{"compound": "TaRh", "space_group": "No. 51", "system": "(001) surface plane, 4.8 Å film", "method": "GGA-PBEsol", "theoretical band gap [eV]": 0.00, "measured": "bulk TaRh (phase not stated): band gap = 0 eV (a metal, no gap)"}
{"compound": "SnPt₂STe₃Se₂", "space_group": "No. 8", "method": "HSE06+D3(BJ)", "theoretical band gap [eV]": 0.00}
{"compound": "Ta₃NbMo₂", "space_group": "No. 123", "method": "r2SCAN+SOC", "theoretical band gap [eV]": 0.00}
{"compound": "CaHfO₃", "space_group": "No. 148", "method": "r2SCAN+D3(BJ)", "theoretical band gap [eV]": 5.68}
{"compound": "Ti₂Ta₂Ru₃Cu", "space_group": "No. 160", "method": "GGA-PBEsol", "theoretical band gap [eV]": 0.00}
{"compound": "BaIn3Bi2", "space_group": "C2/m", "method": "v2-sregTM", "theoretical band gap [eV]": 0.00}
{"compound": "ErTiGe", "space_group": "No. 129", "method": "LDA+U", "theoretical band gap [eV]": 0.00}
{"compound": "Mg₂GeO₄", "space_group": "No. 70", "system": "(001) surface plane, 13.5 Å film", "method": "r²SCAN", "theoretical band gap [eV]": 3.65, "measured": "Mg2GeO4 (spinel, Fd-3m): optical gap = 5.1 eV (film, spectroscopic ellipsometry)"}
{"compound": "RbAgInCl₆", "space_group": "No. 5", "method": "HSE", "theoretical band gap [eV]": 0.00}
{"compound": "CrAl", "space_group": "No. 74", "system": "(110) surface plane, 3.7 Å film", "method": "PBEsol+DMFT", "theoretical band gap [eV]": 0.00}
{"compound": "In₂Ga₂N₃As", "space_group": "No. 160", "system": "(11-20) surface plane, 8.9 Å film", "method": "HSE", "theoretical band gap [eV]": 0.51}
{"compound": "Sr₂P", "space_group": "No. 227", "system": "(110) surface plane, 11.0 Å film", "method": "HSE", "theoretical band gap [eV]": 0.00}
{"compound": "Al5P3As2", "system": "(010) film, about 8 Å thick ({110} on the underlying cubic axes), with N for the outermost As", "method": "HSE", "theoretical band gap [eV]": 2.05}
{"compound": "Ti₂Co", "space_group": "No. 140", "method": "HSE", "theoretical band gap [eV]": 0.00, "measured": "Ti2Co (Fd-3m): band gap = 0 eV (a metal, no gap)"}
{"compound": "Cd2HgSSe2", "space_group": "I-4m2", "system": "(100) surface, 6.4 Å film", "method": "r²SCAN", "theoretical band gap [eV]": 1.45}
{"compound": "Sc₃PTe", "space_group": "No. 11", "method": "HSE", "theoretical band gap [eV]": 0.00}
{"compound": "WVO₄", "space_group": "No. 109", "system": "(110) surface plane, 9.4 Å film", "method": "r2SCAN+D3(BJ)", "theoretical band gap [eV]": 0.00}
{"compound": "RuIr₄", "space_group": "No. 87", "system": "(100) surface plane, 15.1 Å film", "method": "DFT-LDA", "theoretical band gap [eV]": 0.00}
{"compound": "FePd₂Cu", "space_group": "No. 123", "system": "(110) surface plane, 3.8 Å film", "method": "PBEsol+DMFT", "theoretical band gap [eV]": 0.00}
{"compound": "HfZrS₂Se₂", "space_group": "No. 12", "system": "sheet, 1 layer", "method": "HSE03", "theoretical band gap [eV]": 1.34}
{"compound": "Ta₇Ir₆", "space_group": "No. 166", "system": "(10-11) surface plane, 8.9 Å film", "method": "HSE", "theoretical band gap [eV]": 0.00}
{"compound": "Au2Cu3InSn6", "space_group": "R-3", "method": "HSE", "theoretical band gap [eV]": 0.00}
{"compound": "Be₂H₃BO₅", "space_group": "No. 1", "system": "sheet, 3 layers", "method": "HSE12s", "theoretical band gap [eV]": 0.00}
{"compound": "Au₄InSnSb₂", "space_group": "No. 139", "system": "(100) surface plane, 8.5 Å film", "method": "HSE", "theoretical band gap [eV]": 0.00}